DFT results

Q: What does revTPSS give for Au₂Ag₉Mn [P4/mmm, no. 123]?
A: The density of states within about 0.4 eV of the Fermi energy is 0.336 states/eV per atom, the spin polarisation in the vicinity of the Fermi level is -25.42 % and the largest atomic spin magnetic moment is 4.098 μ_B.

Q: What does r2SCANh give for CdSnSi2O6 [R-3]?
A: The calculated band gap Eg is 2.2 eV.

Task: estimate the MS-PBEl result for Mn2Pd3Al [P4mm] (spins ferromagnetic).
Answer: net magnetization 1.4 Bohr magnetons per atom

Q: What does revPBE0 give for As₃N₅ [C2/c, no. 15] (lattice parameters set to P₃N₅ values)?
A: The calculated smallest valence-to-conduction band gap at the same k-point is 5.095 eV.

Task: estimate the r2SCAN result for Ga₂Ir₃Nb [P4/mmm, no. 123] (pressure: 5 GPa) (remark: doubtful).
Answer: polycrystalline transverse sound velocity 2.824 km/s and θD from elastic constants 388.2 K

Task: estimate the PBEsol+DMFT result for Ni9ZnP2 [P4/mmm].
Answer: calculated band gap Eg 0.0 eV

Q: What does PBEsol give for AlMgNO [Pmc2₁, no. 26]?
A: The cell volume per atom is 11 Å³/atom.

Q: What does HSE06 give for Ga₂NbTiAs₂ [P4mm, no. 99] (lattice parameters set to TiNbSi₂As₂ values)?
A: The density of states within about 0.2 eV of the Fermi energy is 0.362 states/eV per atom, the shear modulus (VRH average) is 80.99 GPa, the Young's modulus (Voigt–Reuss–Hill average) is 210.1 GPa, the elastic constant C11 is 272.3 GPa, the elastic constant C12 is 159.7 GPa and the elastic constant C13 is 104.5 GPa.

Q: What does BLYP+D3 give for KClF₆ [R-3m, no. 166] (+0.8% biaxial strain parallel to (11-20)) (remark: doubtful)?
A: The harmonic mean of the directional hole effective masses is 3.958 m_e.

Task: estimate the BEEF-vdW result for CuUSb₂ [P4/nmm, no. 129].
Answer: calculated band gap Eg 0.0 eV

Q: What does MS-B86bl give for PdNi₅ [P4/mmm, no. 123] (nonmagnetic calculation)?
A: The density of states within about 0.2 eV of the Fermi energy is 2.293 states/eV per atom.

Q: What does r2SCAN give for LiCr2IO6 [R3]?
A: The effective mass of electrons is 1.34 m_e.

Q: What does r2SCAN give for In₂ScYN₄ [R3m, no. 160]?
A: The effective mass of electrons is 0.42 m_e.

When HfSrO3 (Pnma) is measured, the band gap is 6.1 eV (film, spectroscopic ellipsometry).
Task: estimate the mBEEF result for HfSrO₃ [Cmcm, no. 63].
Answer: calculated smallest valence-to-conduction band gap at the same k-point 3.972 eV

Task: estimate the r2SCAN result for FePtPd3Ir3 [Pmm2] (spins up-up-down).
Answer: net magnetization 0.2 Bohr magnetons per atom

When Zn2BaAs2 (Pnma) is measured, the volume is 23.19 Å³/atom (diffraction).
Task: estimate the PET-OMAD-S (machine-learned potential) result for Zn₂BaAs₂ [P-3m1, no. 164].
Answer: cell volume per atom 24 Å³/atom